Simulation summary

AlGa₂In₂As₅ [No. 44], +3.6% biaxial strain in the (001) plane by PBEsol => atomic volume 25.7 Å³ per atom
ordered Ta₀.₅Nb₀.₅O₂ [No. 47], +1.2% uniaxial strain along [010] by r2SCAN => a 2.866 Å, lattice parameter b 7.087 Å, length of lattice vector c 7.010 Å, mass density 7.880 g/cm^3, nearest-neighbor distance averaged over all atoms 2.013 Å, shortest Ta–X distance (X in the first shell) 1.978 Å
ScSbTe3, sheet by PBE => calculated minimum direct band gap 0.967 eV
MgGeZn2O4 [P3m1] by PBE => mass density 4.540 g/cm^3, nearest-neighbor distance averaged over all atoms 2.018 Å, a 3.321 Å, length of lattice vector c 11.17 Å, mean Ge-site bond distance (CN = 4) 2.239 Å
Ta2Mo4CN5 [P3m1] by r2SCAN => density of states within about 0.4 eV of the Fermi energy 0.377 states/eV per atom
chalcopyrite-type ZnSiP₂ by PBEsol (remark: doubtful) => ε_s 12.5 [lab value: static permittivity = 11.52 (average over crystal directions)]
ordered Cd₀.₂₅Zn₀.₇₅O [No. 6], +2% uniaxial strain along [010] by PBEsol => E(ε) − E(0) 1.504 meV/atom, uniaxial tensile stress (negative in compression) 1.889 GPa
Pb₆S₃SeTe₂ [No. 12], +1% biaxial strain in the (100) plane by PBE => atomic volume 30.6 Å³ per atom
Zn₄GeSi₃N₈ [No. 81] by PET-OMAD-S (machine-learned potential) => formation energy from the elements -0.78 eV atom⁻¹
CuCo [No. 187] by EAM (force field) => K_0 141 GPa
Ga₂Se₂Te, atomically thin sheet, on the lattice of Sb2Se2Te by r2SCAN (remark: doubtful) => work function Φ 5.67 eV
Mg2Zn3O5 [Imm2] by PBEsol => a 3.244 Å, lattice parameter b 16.18 Å, length of lattice vector c 4.516 Å, mass density 4.552 g/cm^3, nearest-neighbor distance averaged over all atoms 1.970 Å
β-quartz SiO₂ by BKS (force field) => relative energy E_rel (reference: P41212 structure) -45.38 meV/atom
Pd [No. 225] by PBEsol => K_0 208 GPa [lab value: bulk modulus = 180 GPa (fcc)]
AuBiP2O7 [C2] by PBEsol (remark: doubtful) => effective mass of electrons 1.54 m_e
rock-salt MgS by LDA => orientationally averaged effective hole mass (harmonic average) 0.491 m_e
HgMg₂SeTe₂ [No. 119], +2.4% biaxial strain in the (001) plane by PET-MAD-S 1.6 (machine-learned potential) => wavenumber of the lowest-lying optical phonon at the Brillouin zone centre (negative if imaginary) 35.49 cm⁻¹
L10 PtFe [P4/mmm] by PBE => density of states within about 0.2 eV of the Fermi energy 0.625 states/eV per atom, mean magnitude of the group velocity on the Fermi surface 5.362 10⁵ m/s, spin polarization P close to the Fermi level -38.54 %, maximum local spin moment 3.040 μB [lab value: ordered moment = 2.8 μB (for Fe, by neutron diffraction, on a bulk sample)]
wurtzite GaAs [No. 186] by PBE => K_0 61 GPa [lab value: GaAs (F-43m): bulk modulus = 75.4 GPa (single crystal, 298 K, from single-crystal elastic constants)]
MoWTa₂Si₈ [No. 35], -1% biaxial strain in the (100) plane by revPBE => density of states within about 0.4 eV of the Fermi energy 0.233 states/eV per atom
ordered MgSe₀.₂₅Te₀.₇₅ [No. 187] by PBEsol => mass density 4.763 g/cm^3, nearest-neighbor distance averaged over all atoms 2.888 Å, a 4.089 Å, length of lattice vector c 13.46 Å, mean Mg-site bond distance (CN = 8) 3.016 Å
Ga₄P₂AsSb [No. 160], on the lattice of In4P2AsSb by GFN1-xTB (tight binding) => wavenumber of the lowest-lying optical phonon at the Brillouin zone centre (negative if imaginary) 38.07 cm⁻¹
Sr2CaTi3O9 [Cmmm] by PBE (remark: doubtful: it includes the strain energy of another functional's geometry) => formation energy from the elements -3.07 eV atom⁻¹
MoSiC₂ [No. 156], +3% uniaxial strain along [0001] by r2SCAN => density of states within about 0.2 eV of the Fermi energy 0.274 states/eV per atom, mean magnitude of the group velocity on the Fermi surface 3.901 10⁵ m/s, E(ε) − E(0) 12.96 meV/atom, uniaxial tensile stress (negative in compression) 11.59 GPa